crystal; symmetry; case; experiment; functional; remark; cell volume per atom [Å³ per atom]
CdAgMg2; Fm-3m; at a pressure of 8 GPa; -; DFT-r2SCAN; -; 17.3
sulfur monochloride; Aea2; -; -; DFT (LDA); doubtful: it relaxed to a cell whose proportions differ from the given one's by over 8%; 22.4
strontium stannate; Pm-3m; at a pressure of 20 GPa; SrSnO3 (Pnma) at ambient pressure: volume = 13.13 Å³/atom (diffraction); DFT-PBEsol; -; 12.1
zirconium oxide; P4_2/nmc; -1.2% uniaxial strain parallel to [001]; unstrained ZrO2 (P42/nmc): volume = 11.16 Å³/atom (diffraction); rigid-ion Morse (force field); doubtful: this method may have relaxed the cell to another structure than the given one; 10.9
wurtzite MgTe; P63mc; -; volume = 32.42 Å³/atom (diffraction); DFT-PBEsol; -; 33.3
ZnCd2Te3; I-4m2; -3% uniaxial strain parallel to [001]; -; bond-order (force field); -; 31.5
Hf2TiN3; P-3m1; +3% biaxial strain in the (0001) plane; -; PET-OMAD-S (machine-learned potential); -; 11.1
SnAu5; R32; -1.5% (0001) biaxial strain; unstrained SnAu5 (R32): volume = 17.88 Å³/atom (diffraction); DFT-PBE; -; 18.7
MoVSe4; P-6m2; -0.75% biaxial strain in the (0001) plane; -; rev-vdW-DF2; -; 20.0
PbCd3S4; Amm2; -; -; DFT-PBEsol; -; 27.0
TiSi2O6; C2; -; -; SevenNet-0 (machine-learned potential); -; 15.9
Li2NiAlO4; C2/m; -; -; DFT-PBEsol; -; 8.2
hexagonal Li3Sb; P63/mmc; -; volume = 19.88 Å³/atom (diffraction); DFT-PBEsol; -; 19.5
Au; Fm-3m; +0.8% uniaxial strain along [001]; unstrained Au (Fm-3m): volume = 16.88 Å³/atom (293 K, diffraction); PET-OMat-S (machine-learned potential); -; 17.9
ordered GeS0.2Te0.8; I4/mmm; -; -; vdW-DF-C09; -; 25.4
TaNbP2; Imm2; -0.5% uniaxial strain along [100]; -; MACE-MPA-0 (machine-learned potential); -; 15.5
YLa3O6; Pm; -1.5% (001) biaxial strain; -; DFT-r2SCAN; -; 15.5
ordered Cd0.5Zn0.5Te; P6_3mc; -; -; DFT-PBE; -; 32.9
B2 FeCo; -; -; volume = 11.66 Å³/atom (diffraction); SevenNet-l3i5 (machine-learned potential); -; 11.5
RhLaGe3; I4mm; -1.5% (110) biaxial strain; -; DFT-r2SCAN; -; 19.5
MnP-type PdSi; Pnma; at 1.5 GPa; PdSi (Pnma) at ambient pressure: volume = 14.65 Å³/atom (diffraction); PET-OMAD-S (machine-learned potential); -; 14.4
CdPbRb2Cl6; P4/mmm; -; -; PET-MAD-S 1.6 (machine-learned potential); -; 32.4
alpha-LiAlO2; R-3m; +1% biaxial strain in the (0001) plane; unstrained LiAlO2 (P41212): volume = 10.43 Å³/atom (345 K, diffraction); WC; -; 8.3
Sn2CuZr; P4/nmm; -; -; DFT-PBEsol; -; 19.5
silver fluoroborate; Cmcm; -; AgBF4 (Pnma): volume = 12.09 Å³/atom (diffraction); PET-MAD-S 1.6 (machine-learned potential); -; 13.3
Ge2Sn; P-3m1; -; -; DFT-PBEsol; -; 26.7
NiCuAl3; P3m1; at 2.5 GPa; -; EAM (force field); -; 15.4
Pd; Fm-3m; -; volume = 14.71 Å³/atom (diffraction); AM05; -; 14.6
K2TaBiO6; P4/mmm; -; -; DFT-PBEsol; -; 13.6
MnRh2Ba3O9; P6_3/mmc; -; -; PBE+U; -; 14.1
ordered In0.8Al0.2As; I-4m2; -; -; PBE+D3; -; 27.9
ordered AlAs0.25P0.25Sb0.5; Pm; at a pressure of 4.5 GPa; -; CHGNet 0.3.0 (machine-learned potential); -; 23.6